We ran DFT-PBE on Pb4MgSSe4 in No. 107 and found that its cell parameter a is 4.312 angstrom, its c-axis lattice parameter is 30.18 angstrom, its density is 7.107 g/cm^3, its mean nearest-neighbor separation is 2.856 angstrom, its shortest Pb–X distance (X in the first shell) is 2.879 angstrom and its longest Pb bond length in the first coordination shell is 3.427 angstrom.

We ran GW (G0W0 from PBE) on antifluorite Li2Se in Fm-3m (+1.5% biaxial strain in the (110) plane) and found that its theoretical lowest direct bandgap is 4.797 eV.

We ran PBE+U on Co2Fe2EuGe2 in No. 58 and found that its cell parameter a is 6.810 angstrom, its lattice constant b is 7.828 angstrom and its c-axis lattice parameter is 3.987 angstrom.

When Zn2SSe in No. 115 is calculated with DFT-PBE, the mean atomic volume is 21.8 Å^3/atom.

We ran DFT (LDA) on Rh3V in No. 221 (uniaxial strain ε = +1.6% along [001]) and found that its mean atomic volume is 13.1 Å^3/atom. When unstrained Rh3V (Pm-3m) is measured, the volume is 13.66 Å³/atom (diffraction).

When Sr2NCl in R-3m (-3% biaxial strain in the (0001) plane) is calculated with PET-MAD-S 1.6 (machine-learned potential), the mean atomic volume is 22.2 Å^3/atom. As measured, unstrained Sr2NCl (R-3m) has a volume of 22.81 Å³/atom (diffraction).

We ran DFT-PBE on a sheet of WTe2 (-1.6% biaxial strain in its plane) and found that its electron work function is 4.24 eV.

We ran PW91 on V6BiN2 in P312 and found that its D(E) averaged from about 0.2 eV below to about 0.2 eV above EF is 0.960 states/eV per atom.

We ran GFN1-xTB (tight binding) on GaAl2P2As in No. 156 (uniaxial ε_[11-20] = +2%, ε⊥ = 0) and found that its strain energy per atom is 3.125 meV/atom and its uniaxial tensile stress (negative in compression) is 2.236 GPa.

We ran MACE-MPA-0 (machine-learned potential) on Ni2Rh in No. 164 and found that its lowest zone-center optical phonon frequency (negative if imaginary) is 107.9 cm-1.

When tolbachite (CuCl2) is calculated with LDA (VWN), the maximum atom-resolved spin moment is 0.000 μ_B. Experimentally, it has an ordered moment of 0.5 μB (monoclinic layered, for Cu, 2 K, neutron powder diffraction).

We ran MACE-MPA-0 (machine-learned potential) on open-framework Si (Si24) (uniaxial strain ε = -1.2% along [010]) and found that its strain energy per atom is 1.501 meV/atom and its uniaxial tensile stress (negative in compression) is -1.845 GPa.

We ran DFT (LDA) on BiNb in No. 109 (ε_biax = +0.8% in the (001) plane) (remark: without LO-TO splitting) and found that its top zone-centre optical mode is 210 cm-1.

When CoCuBaAs2 in No. 119 (ε_biax = -3% in the (001) plane) is calculated with DFT-PBE, the lattice strain Δd/d0 of the (001) planes is 4.470 %.

We ran TASK on zinc blende GaN and found that its theoretical lowest direct bandgap is 2.655 eV. As measured, it has a band gap of 3.3 eV (cubic).

We ran optB88-vdW on NiAs-type SnPt and found that its D(E) averaged from about 0.2 eV below to about 0.2 eV above EF is 0.411 states/eV per atom and its avg. Fermi velocity vF is 8.924 10⁵ m/s.

When Heusler AlRu2Ti in No. 225 is calculated with DFT-PBE, the formation energy from the elements is -0.73 eV/atom.

When W3V2C in No. 213 is calculated with DFT-PBE, the magnetization M is 0.00 μB per atom.

We ran PBE+D3(BJ) on AlB3As4 in No. 44 and found that its density is 3.858 g/cm^3, its mean nearest-neighbor separation is 2.011 angstrom, its cell parameter a is 3.514 angstrom, its lattice constant b is 14.02 angstrom, its c-axis lattice parameter is 6.274 angstrom and its avg. 1NN shell distance (As site) is 2.014 angstrom.

When Ti2ZrHfO8 in No. 119 is calculated with DFT-PBEsol, the harmonic average of the effective mass of holes over crystal directions is 3.402 m_0.

We ran DFT-PBEsol on rock salt HfN and found that its D(E) averaged from about 0.2 eV below to about 0.2 eV above EF is 0.302 states/eV per atom and its avg. Fermi velocity vF is 10.96 10⁵ m/s.

When CuNa2LiSe2 in No. 187 (ε_biax = -1% in the (0001) plane) is calculated with SevenNet-l3i5 (machine-learned potential), the strain energy per atom is 1.547 meV/atom and the avg. in-plane stress (+ = tension) is -1.253 GPa.

When AlTi6SiC4 in No. 187 (ε_biax = -1.5% in the (0001) plane) is calculated with DFT-PBEsol, the theoretical band-gap energy is 0.00 eV.

When In2Ba3O6 in No. 139 (ε_biax = -0.8% in the (100) plane) is calculated with DFT-PBEsol (remark: doubtful), the c-axis lattice parameter is 21.45 angstrom and the shortest Ba–X distance (X in the first shell) is 2.548 angstrom. Experimentally, unstrained In2Ba3O6 (I4/mmm) has a = 4.192, c = 21.689 Å (diffraction).